[WC] AlGaIn2O6 (P-6m2), at 9 GPa: cell volume per atom = 10.9 Å3/atom
[GGA-PBE] B1 barium telluride: cell volume per atom = 44.4 Å3/atom; vs observed: volume = 42.62 Å³/atom (diffraction)
[MACE-MPA-0 (machine-learned potential)] Fe4N (tetrairon nitride) (R-3m): cell volume per atom = 10.6 Å3/atom; vs observed: Fe4N (P-43m): volume = 10.89 Å³/atom (diffraction)
[GGA-PBE] CsKO (F-43m), +0.8% biaxial strain in the (111) plane: cell volume per atom = 27.2 Å3/atom
[PET-OMat-S+D3(BJ) (machine-learned potential)] InAuCl4 (C2/m), at 1 GPa: cell volume per atom = 24.5 Å3/atom
[r²SCAN] beta-Zr2N2S, +3% uniaxial strain along [1-100]: cell volume per atom = 14.7 Å3/atom; vs observed: unstrained Zr2N2S (P63/mmc): volume = 14.47 Å³/atom (diffraction)
[LDA] ZnMg2CdS3Se (Cm), -1.2% biaxial strain in the (001) plane: cell volume per atom = 22.5 Å3/atom
[LDA] WC-type hafnium monosulfide (P-6m2): cell volume per atom = 16.3 Å3/atom